Simulation summary

When Sn2Pd3Ag3 (R3m, rhombohedral) is calculated with r2SCAN, the enthalpy of formation is -0.27 eV per atom.
We ran vdW-DF2 on PtMnO4 (C2/m, monoclinic) (remark: doubtful: it includes the strain energy of another functional's geometry) and found that its enthalpy of formation is -1.22 eV per atom.
We ran r2SCAN+D3(BJ) on GeCl4 (germanium(IV) chloride) (C2/c, monoclinic) and found that its me* is 1.12 m0.
We ran PBEsol+DMFT on Al4CuRu (C2/m, monoclinic) and found that its largest long-lived d-shell local moment in the paramagnetic state is 0.040 μ_B, its largest equal-time local magnetic moment of any d shell is 1.385 μ_B and its mass enhancement factor is 1.067.
We ran HSE06 on GaAlAu2Se4 (I-4, tetragonal) and found that its optical absorption threshold at 10 per micron is 2.516 eV, its power reflection coefficient at 589 nm is 24.82 %, its n at 589 nm is 2.965, its 589 nm extinction coefficient is 0.233, its n at 193 nm is 2.364 and its 193 nm extinction coefficient is 1.409.
We ran PET-MAD-S 1.6+D3(BJ) (machine-learned potential) on SnZrS4 (P-4m2, tetragonal) (-3% uniaxial strain along [001], other dimensions held) and found that its strain-induced change in total energy is 4.745 meV atom⁻¹ and its longitudinal stress in uniaxial tension (+) or compression (−) is -2.221 GPa.
When Ba2SrTa2O8 (R-3m) is calculated with PET-OMat-S+D3(BJ) (machine-learned potential), the lowest optical phonon frequency at Γ (imaginary shown as negative) is -108.1 1/cm.
When Hg4CdSeTe4 (Imm2, orthorhombic) (-3% biaxial strain in the (001) plane, other dimensions held) is calculated with r2SCAN, the calculated bandgap energy is 0.00 eV.
When Zn4CuPd (C2/m, monoclinic) is calculated with LDA, the density of states within about 0.2 eV of the Fermi energy is 0.278 states/eV per atom.
When InZnPd4Sc2 (R-3m, rhombohedral) (+0.75% biaxial strain in the (11-20) plane) is calculated with PBEsol, the density of states within about 0.2 eV of the Fermi energy is 0.542 states/eV per atom, the strain-induced change in total energy is 1.099 meV atom⁻¹ and the avg. in-plane stress (+ = tension) is 1.506 GPa.
We ran TM on Rh2YB2C (I4/mmm, tetragonal) and found that its average volume per atom is 12.2 Å³ per atom.
We ran TM on Mn2CoSc3 (P4/mmm, tetragonal) (remark: doubtful: it includes the strain energy of another functional's geometry) and found that its enthalpy of formation is 0.00 eV per atom.
We ran SevenNet-l3i5 (machine-learned potential) on FeUS3 (Cmcm, orthorhombic) (+1.6% uniaxial strain along [001]) and found that its strain-induced change in total energy is 1.418 meV atom⁻¹ and its longitudinal stress in uniaxial tension (+) or compression (−) is 1.658 GPa.
We ran HSE06 on Cu4LaBa3 (P4/mmm, tetragonal) and found that its density of states within about 0.2 eV of the Fermi energy is 0.729 states/eV per atom.
We ran HISS on GaPO4 (I41/a) (at 6 GPa) and found that its average volume per atom is 10.0 Å³ per atom. When GaPO4 (P3121) at ambient pressure is measured, the volume is 12.74 Å³/atom (293 K, diffraction).
When SnIn4C2S (P-6m2, hexagonal) is calculated with PET-MAD-S 1.6 (machine-learned potential), the average volume per atom is 18.5 Å³ per atom.